Computed values

DFT-r2SCAN gives Ta₆Ni₁₁CuHg₂ in No. 99 (remark: the magnetic order is undecided) a largest atomic magnetic moment of 0.14 Bohr magnetons, a μ0M of 0.02 T and a spin polarization ratio at the Fermi energy (absolute value) of 3 %.
DFT-r2SCAN predicts that KCr₆Te₈ in No. 147 has a largest atomic magnetic moment of 3.54 Bohr magnetons, a μ0M of 0.61 T, a spin polarization ratio at the Fermi energy (absolute value) of 100 % and an energy gain of the FM state over the most stable alternative spin configuration of 54 meV per magnetic atom.
r2SCAN+U gives Cs₈Mo₃O₁₂(AsO₄) in No. 4 (remark: the magnetic order is undecided) a largest atomic magnetic moment of 0.44 Bohr magnetons, a μ0M of 0.02 T and an energy gain of the FM state over the most stable alternative spin configuration of 0.0 meV per magnetic atom.
r2SCAN+rVV10 predicts that In₂₃MoAs₇Te₂₄Se in No. 8 (remark: the magnetic order is undecided) has a largest atomic magnetic moment of 2.50 Bohr magnetons, a μ0M of 0.02 T and an energy gain of the FM state over the most stable alternative spin configuration of 0.0 meV per magnetic atom.
r2SCAN+U predicts that Y₁₁BeW₁₂O₄₈ in No. 1 (remark: the magnetic order is undecided) has a largest atomic magnetic moment of 0.43 Bohr magnetons, a μ0M of 0.01 T and an energy gain of the FM state over the most stable alternative spin configuration of 0.0 meV per magnetic atom.
DFT-r2SCAN gives Ni₈Cu₆Zn in No. 164 (remark: the magnetic order is undecided) a largest atomic magnetic moment of 0.84 Bohr magnetons, a μ0M of 0.00 T, a spin polarization ratio at the Fermi energy (absolute value) of 0.00 % and an energy gain of the FM state over the most stable alternative spin configuration of -1 meV per magnetic atom.
DFT-r2SCAN predicts that LiRuTeO₆ in No. 163 has a largest atomic magnetic moment of 1.50 Bohr magnetons, a μ0M of 0.00 T and an energy gain of the FM state over the most stable alternative spin configuration of -45 meV per magnetic atom.
r2SCAN+rVV10 predicts that LaSi in No. 63 has a largest atomic magnetic moment of 0.16 Bohr magnetons, a μ0M of 0.00 T, a spin polarization ratio at the Fermi energy (absolute value) of 0.00 % and an energy gain of the FM state over the most stable alternative spin configuration of -14 meV per magnetic atom.
r2SCAN+U+rVV10 gives Na₂CuCr₂O₈ in No. 2 a largest atomic magnetic moment of 0.67 Bohr magnetons, a μ0M of 0.00 T and an energy gain of the FM state over the most stable alternative spin configuration of -11 meV per magnetic atom.
r2SCAN+U gives Ni(IO₃)₂ in No. 205 a largest atomic magnetic moment of 1.71 Bohr magnetons, a μ0M of 0.00 T and an energy gain of the FM state over the most stable alternative spin configuration of -1 meV per magnetic atom.
DFT-r2SCAN predicts that YCoGa in No. 62 has a largest atomic magnetic moment of 1.48 Bohr magnetons, a μ0M of 0.00 T, a spin polarization ratio at the Fermi energy (absolute value) of 0.00 % and an energy gain of the FM state over the most stable alternative spin configuration of -90 meV per magnetic atom.
DFT-r2SCAN predicts that AgCr₂As₂S₄ in No. 164 (remark: the magnetic order is undecided) has a largest atomic magnetic moment of 2.74 Bohr magnetons, a μ0M of 0.39 T, a spin polarization ratio at the Fermi energy (absolute value) of 68 % and an energy gain of the FM state over the most stable alternative spin configuration of 0.0 meV per magnetic atom.
r2SCAN+U predicts that NiAl₃V₄O₁₆ in No. 2 (remark: the magnetic order is undecided) has a largest atomic magnetic moment of 1.02 Bohr magnetons, a μ0M of 0.04 T and an energy gain of the FM state over the most stable alternative spin configuration of 0.0 meV per magnetic atom.
DFT-r2SCAN gives Ca7PbNb8F48 in R3m (remark: the magnetic order is undecided) a largest atomic magnetic moment of 0.49 Bohr magnetons, a μ0M of 0.08 T and an energy gain of the FM state over the most stable alternative spin configuration of 0.0 meV per magnetic atom.
DFT-r2SCAN predicts that Li2MgMn3O8 in P4332 has a largest atomic magnetic moment of 2.51 Bohr magnetons, a μ0M of 0.77 T and an energy gain of the FM state over the most stable alternative spin configuration of 3 meV per magnetic atom. In the lab, it shows an ordered moment of 3 μB (cation-ordered cubic spinel, powder, for Mn, 1.8 K, SQUID magnetisation isotherm up to 7 T) and a net moment of 0.643 μB/atom (roughly, at 1.8 K, by magnetisation measurements, on a polycrystal).
DFT-r2SCAN gives Cr₂Mo₃O₁₂ in No. 15 a largest atomic magnetic moment of 2.31 Bohr magnetons, a μ0M of 0.00 T and an energy gain of the FM state over the most stable alternative spin configuration of -17 meV per magnetic atom.
DFT-r2SCAN gives Ni₃Pt₇Si in No. 63 (remark: the magnetic order is undecided) a largest atomic magnetic moment of 1.08 Bohr magnetons, a μ0M of 0.00 T, a spin polarization ratio at the Fermi energy (absolute value) of 0.00 % and an energy gain of the FM state over the most stable alternative spin configuration of -2 meV per magnetic atom.
DFT-r2SCAN gives HfCo3 in Cmcm a largest atomic magnetic moment of 1.52 Bohr magnetons, a μ0M of 0.73 T, a spin polarization ratio at the Fermi energy (absolute value) of 61 % and an energy gain of the FM state over the most stable alternative spin configuration of 15 meV per magnetic atom. In experiments on HfCo3 (C15, Fd-3m), the saturation moment per atom is 0.09 μB.
DFT-r2SCAN gives CeB₂C₂ in No. 127 a largest atomic magnetic moment of 0.80 Bohr magnetons, a μ0M of 0.00 T, a spin polarization ratio at the Fermi energy (absolute value) of 0.00 % and an energy gain of the FM state over the most stable alternative spin configuration of -8 meV per magnetic atom. When it is measured, the ordered moment is 1.5 μB (for Ce, 4.7 K, neutron powder diffraction).
DFT-r2SCAN predicts that FeOsIrGe in No. 216 has a largest atomic magnetic moment of 3.32 Bohr magnetons, a μ0M of 0.94 T, a spin polarization ratio at the Fermi energy (absolute value) of 58 % and an energy gain of the FM state over the most stable alternative spin configuration of 48 meV per magnetic atom.
DFT-r2SCAN gives GdSn₃ in No. 221 a largest atomic magnetic moment of 7.13 Bohr magnetons, a μ0M of 0.00 T, a spin polarization ratio at the Fermi energy (absolute value) of 0.00 % and an energy gain of the FM state over the most stable alternative spin configuration of -27 meV per magnetic atom.
DFT-r2SCAN gives CaMn2Ga2C in P4/mmm a largest atomic magnetic moment of 2.72 Bohr magnetons, a μ0M of 0.00 T, a spin polarization ratio at the Fermi energy (absolute value) of 0.00 % and an energy gain of the FM state over the most stable alternative spin configuration of -18 meV per magnetic atom.
DFT-r2SCAN gives VP2O7 in Fdd2 a largest atomic magnetic moment of 0.70 Bohr magnetons, a μ0M of 0.00 T and an energy gain of the FM state over the most stable alternative spin configuration of -1 meV per magnetic atom.
r2SCAN+U predicts that Mg₃Ge₃V₂O₁₂ in No. 15 (remark: the magnetic order is undecided) has a largest atomic magnetic moment of 1.54 Bohr magnetons, a μ0M of 0.00 T and an energy gain of the FM state over the most stable alternative spin configuration of -1 meV per magnetic atom.